First-principles data

Compound & Symmetry & Case & Theory & Remark & Result & lab value \\
\hline
BaS$_{4}$Sr$_{3}$ & No. 65 & phosphorus-on-sulfur substitution (P$_\text{S}$) (next to 1 Ba and 5 Sr), 1 out of 16 & DFT-HSE06 & doubtful: two programs disagree under PBEsol & largest spin moment on one atom 0.672 μB & - \\
AmCl$_{3}$(10-10) surface & No. 176 & 12.7-Å-thick slab & GAM & - & largest spin moment on one atom 6.192 μB & - \\
Br$_{2}$CdCl$_{2}$Rb$_{2}$ & No. 139 & neutral interstitial copper atom (Cu$_\text{i}$), 35 atoms per supercell & DD-r2SCANH & - & largest spin moment on one atom 0.094 μB & - \\
MgCo & Fd-3m & neutral Mg vacancy, 24-atom cell & DFT-HSE06 & - & largest spin moment on one atom 2.164 μB & - \\
BaOsCoO6 & P312 & (11-20) surface, 7.6 Å film & DFT-PBEsol & - & largest spin moment on one atom 2.249 μB & - \\
ClFeO$_{2}$Sr & No. 12 & - & LDA+U & not the ground state & largest spin moment on one atom 4.217 μB & - \\
Ga$_{8}$S$_{5}$Se$_{3}$ & No. 1 & neutral gallium vacancy (V$_\text{Ga}$) (site 1 of 8), 32 atoms per supercell & r2SCAN+D3(BJ) & - & largest spin moment on one atom 0.102 μB & - \\
Cr$_{2}$S$_{3}$Se & No. 156 & neutral selenium vacancy (V$_\text{Se}$), 24 atoms per supercell & LAK & doubtful & largest spin moment on one atom 2.704 μB & - \\
OTeU & No. 129 & - & r2SCAN-L & - & largest spin moment on one atom 2.083 μB & ordered moment = 2.7 μB (for U, 78 K) \\
rhombohedral Cl$_{3}$Cr & - & - & rev-vdW-DF2+SOC & - & largest spin moment on one atom 2.842 μB; largest orbital moment on one atom, in size 0.021 μB & ordered moment = 2.86 μB (single crystal, for Cr, 5.5 K, single-crystal neutron diffraction) \\
Ni$_{12}$Y & No. 139 & - & DFT-HSE06 & - & largest spin moment on one atom 0.951 μB & - \\
S$_{4}$SnV & No. 31 & two-dimensional crystal, 2-layer slab & r2SCAN+rVV10 & - & largest spin moment on one atom 1.138 μB & - \\
Mn$_{2}$O$_{8}$SSe & No. 38 & - & PBEsol0 & - & largest spin moment on one atom 4.603 μB & - \\
CdMg$_{3}$O$_{8}$Sn$_{2}$ & No. 12 & niobium-on-tin substitution (Nb$_\text{Sn}$), 1 out of 4 & vdW-DF-cx & doubtful: differences from other cells or methods may come from unequal k-meshes, smearings or other settings & largest spin moment on one atom 0.673 μB & - \\
RbNiBr3 & P63/mmc & (10-10) surface, 6.3 Å film & r2SCAN+rVV10 & not the ground state & largest spin moment on one atom 1.545 μB & - \\
AlCr$_{4}$Te$_{8}$(001) surface & No. 216 & 11.1-Å-thick slab & HISS & - & largest spin moment on one atom 3.539 μB & - \\
AlCrSe$_{3}$ & No. 36 & two-dimensional crystal, 1-layer & DFT-HSE06 & - & largest spin moment on one atom 3.172 μB & - \\
Cl$_{6}$Cs$_{2}$FeLi(110) surface & No. 225 & 14.1-Å-thick slab & HSE12s & not the ground state & largest spin moment on one atom 4.222 μB & - \\
Cu$_{3}$Nb$_{2}$O$_{8}$ & No. 2 & - & r2SCAN+rVV10 & not the ground state & largest spin moment on one atom 0.682 μB & ordered moment = 0.69 μB (triclinic, polar helicoidal magnetic phase, powder, for Cu, 1.6 K) \\
η-Cu$_{2}$OTi$_{4}$ & - & - & DFT-HSE06 & - & largest spin moment on one atom 0.411 μB & - \\
UV2O6 & P-31m & - & rVV10+U & - & largest spin moment on one atom 1.137 μB & - \\
GeMnRhTi(110) surface & No. 216 & 12.6-Å-thick slab & rev-vdW-DF2 & - & largest spin moment on one atom 2.657 μB & - \\
CrSbS3 & Pnma & - & r2SCAN+rVV10 & - & largest spin moment on one atom 2.877 μB & ordered moment = 2.37 μB (for Cr, neutron powder diffraction) \\
MnO$_{4}$W & No. 13 & - & rSCAN & - & largest spin moment on one atom 4.466 μB & ordered moment = 4.6 μB (for Mn, at a low temperature, by neutron powder diffraction, on a polycrystal) \\
Fe$_{2}$O$_{7}$P$_{2}$ & No. 12 & - & DFT-HSE06 & - & largest spin moment on one atom 3.713 μB & - \\
AsMnMo & - & (110) surface slab, thickness ≈ 8 Å, indices referred to the ordered cell & DFT-r2SCAN & doubtful & largest spin moment on one atom 3.091 μB & - \\
Ba2LaRuO6 & R-3 & - & DFT-r2SCAN & not the ground state & largest spin moment on one atom 1.820 μB & Ba2LaRuO6 (P-1): ordered moment = 1.96 μB (powder, for Ru, neutron diffraction) \\
CoS$_{4}$Zr$_{2}$(010) surface & No. 8 & 3.6-Å-thick slab & DFT-PBEsol & - & largest spin moment on one atom 1.058 μB & - \\
AgCo$_{2}$Cu(100) surface & No. 139 & 8.9-Å-thick slab & DFT-r2SCAN & - & largest spin moment on one atom 2.052 μB & - \\
Li$_{3}$O$_{4}$U & No. 139 & neutral uranium vacancy (V$_\text{U}$), 40 atoms per supercell & DFT-PBEsol & doubtful & largest spin moment on one atom 0.346 μB & - \\
rock-salt ORa & - & cesium-on-radium substitution (Cs$_\text{Ra}$), 1 out of 16 & MS-B86bl & - & largest spin moment on one atom 0.108 μB & - \\
VRu2Si & P4/mmm & - & DFT-HSE06 & - & largest spin moment on one atom 1.206 μB & - \\